First-principles data

At the PBEsol level, orthorhombic W-Co-Pt compound WCoPt (Imm2) (-2% uniaxial strain along [010]) shows a volume of 13.4 Å³/atom.
According to PBEsol, rhombohedral Ge₅C₃ (R3m) has a volume of 14.9 Å³/atom.
According to optB88-vdW, orthorhombic indium gallium aluminum phosphide In₃GaAlP₅ (Imm2) has a computed E_g of 1.00 eV.
At the PET-MAD-S 1.6 (machine-learned potential) level, KTlPb2Cl6 (R3) (+3% biaxial strain in the (10-10) plane) shows a volume of 34.3 Å³/atom.
At the PBEsol level, monoclinic beryllium lead tin telluride BePbSn₂Te₄ (P2/m) shows a Debye temperature from elastic wave velocities of 201.2 K.
According to r2SCAN+D3(BJ)-ATM, orthorhombic Cs₂Ag₂ZnHgSe₄ (C222) has a volume of 27.7 Å³/atom.
At the r2SCAN level, KSbTe2 (R3m) shows a minimum optical phonon frequency ω_min at the Γ point (imaginary modes negative) of 61.60 cm^-1, a lattice thermal conductivity at 300 K, averaged over x, y and z of 1.018 W/m-K, a phonon thermal conductivity perpendicular to the c-axis at 300 K of 1.152 W/m-K, a lattice thermal conductivity in the c direction at 300 K of 0.750 W/m-K and a direction-averaged lattice contribution to the thermal conductivity at 300 K with every element isotopically pure of 1.021 W/m-K.
At the B1WC level, SnSi3 (R3m) (-1.6% biaxial strain in the (0001) plane) shows a computed E_g of 0.63 eV.
According to mBEEF, trigonal Ti₂SiMoC₄ (P3m1) has a volume of 12.2 Å³/atom.
At the HSE06 level, Ta2V3 (Fmmm) shows a volume of 15.2 Å³/atom.
According to SevenNet-l3i5 (machine-learned potential), triclinic BaCaGe₄S₁₀ (P1) has a compression modulus of 29 GPa.
At the PBEsol level, Ti5Ru (P4/mmm) shows a compression modulus of 138 GPa.
According to PBEsol, tetragonal sodium potassium fluoride NaK₂F₃ (I4/mmm) (remark: doubtful) has a hole eff. mass (directional harmonic avg.) of 3.573 m_0.
At the optB88-vdW level, Ta5Pt (C2/m) (+1.5% biaxial strain in the (100) plane) shows a computed E_g of 0.00 eV.
At the PET-OMat-S (machine-learned potential) level, ScAlPAs (Cm) shows a heat of formation of -0.68 eV per atom.
According to HISS, Pt2Se3Te (P3m1) (+2% uniaxial strain along [1-100]) has a computed E_g of 0.00 eV.
At the LDA level, tetragonal silver gallium scandium sulfide Ag₂GaScS₄ (I4̄) shows a G_VRH of 13.35 GPa, an aggregate Young's modulus Y (VRH) of 37.88 GPa, a second-order elastic constant C11 of 86.49 GPa, a second-order elastic constant C12 of 71.19 GPa and a second-order elastic constant C13 of 72.25 GPa.
According to PET-MAD-S 1.6 (machine-learned potential), monoclinic Ca₄Mg₄SeSTe₆ (Pm) has a volume of 34.0 Å³/atom.
At the r2SCAN level, orthorhombic Cs₂SnBr₂Cl₂I₂ (Fmmm) shows a volume of 38.7 Å³/atom.
At the PBEsol level, KAuSe2 (P4/mbm) (remark: without LO-TO splitting) shows a top zone-centre optical mode of 227 cm^-1. In the lab, it shows a highest zone-centre phonon of 231 cm⁻¹ (far-infrared absorption).
At the PBEsol+U level, CdGdPtGe2 (F222) shows a computed E_g of 0.00 eV.
According to SCAN+rVV10, Al2Se5 (C2/m) (-1% uniaxial strain along [010]) has an E_strain of 0.767 meV atom⁻¹ and an axial stress under uniaxial loading (tensile positive) of -0.950 GPa.
At the HSE06 level, Au2SnSb (R-3m) shows a minimum optical phonon frequency ω_min at the Γ point (imaginary modes negative) of 79.69 cm^-1.
According to HSE06, Ti4N5 (I4/m) has a volume of 10.0 Å³/atom.
At the PBEsol+DMFT level, monoclinic Zr-Cr-Mn-Fe compound Zr₂CrMnFe₂ (C2/m) shows a maximum dynamically screened moment of a d shell in the paramagnetic state of 1.720 μ_B, a largest instantaneous d-shell magnetic moment of 2.631 μ_B and a mass enhancement m*/m of 2.362.
According to PBEsol, orthorhombic strontium platinum antimonide SrPtSb₂ (Cmmm) has a D(E) averaged from about 0.2 eV below to about 0.2 eV above E_F of 0.199 states/eV per atom, a G_VRH of 23.34 GPa, an aggregate Young's modulus Y (VRH) of 62.19 GPa, a Poisson's ratio (Voigt–Reuss–Hill average) of 0.332, a longitudinal wave speed c_L in a polycrystal of 3.364 km s⁻¹ and a transverse sound velocity v_t of the polycrystalline aggregate of 1.686 km s⁻¹.
At the PET-OMAD-S (machine-learned potential) level, tetragonal LaYIn₂Sc₄Te₄ (I4mm) shows a volume of 26.1 Å³/atom.
At the r2SCAN level, half-Heusler HfNiPb shows a length of lattice vector a of 6.154 Å, a density of 12.66 g/cm3 and an avg. NN distance r_NN of 2.665 Å.
At the PBEsol level, rhombohedral potassium samarium selenide KSmSe₂ (R3̄m) (at 1 GPa) shows a D(E) averaged from about 0.2 eV below to about 0.2 eV above E_F of 2.277 states/eV per atom, a mean magnitude of the group velocity on the Fermi surface of 0.528 10⁵ m/s, a spin polarisation near the Fermi level of 99.99 % and a maximum spin magnetic moment on a single atom of 5.299 μ_B.
According to r2SCAN, tetragonal Ta-V-Ti-Ga compound TaVTi₄Ga₂ (I4/mmm) (+2% biaxial strain in the (001) plane) has an ε_⊥ (normal to the (001) plane) of -2.694 %.
At the PET-OMAD-S (machine-learned potential) level, tetragonal Mg-Lu-Zr compound Mg₂Lu₂Zr (I4/mmm) shows a minimum optical phonon frequency ω_min at the Γ point (imaginary modes negative) of 59.74 cm^-1.
According to MACE-MPA-0+D3(BJ) (machine-learned potential), AgH4WNS4 (I-4) has a volume of 16.6 Å³/atom.